{"compound": "tetragonal InBiGaAlSb₄(100) surface", "space_group": "I-4", "system": "12.8 Å film", "method": "r2SCAN", "remark": "doubtful: it includes the strain energy of another functional's geometry", "surface energy per unit area [J/m²]": 0.29}
{"compound": "half-Heusler titanium nickel stannide", "system": "lanthanum-on-titanium substitution, 1 in 8", "method": "PET-OMat-S (machine-learned potential)", "ΔE_sub [eV]": 0.82}
{"compound": "B-type scandium sesquioxide(100) surface", "space_group": "C2/m", "system": "10.8 Å film", "method": "PBEsol", "surface energy per unit area [J/m²]": 1.21}
{"compound": "spinel cadmium aluminum sulfide", "method": "PBE", "V/N [A^3/atom]": 19.9, "experiment": "CdAl2S4 (I-4): volume = 22.82 Å³/atom (diffraction)"}
{"compound": "hexagonal Li₃Ag", "space_group": "P6₃/mmc", "method": "PBE", "DOS near EF (about ±0.4 eV) [states/eV per atom]": 0.369}
{"compound": "orthorhombic MnVP₂", "space_group": "Pmn2₁", "method": "PBEsol", "V/N [A^3/atom]": 12.0}
{"compound": "cubic AgCd(110) surface", "space_group": "Pm-3m", "system": "14.1 Å film", "method": "PBEsol", "average nearest-neighbour interatomic distance [angstrom]": 2.882, "distance between the top and bottom atomic planes of the slab [angstrom]": 12.29, "minimum distance between any two atoms [angstrom]": 2.873}
{"compound": "RuIn3", "space_group": "P42/mnm", "system": "(001) surface, 10.8 Å film", "method": "PBEsol", "work function φ [eV]": 4.28}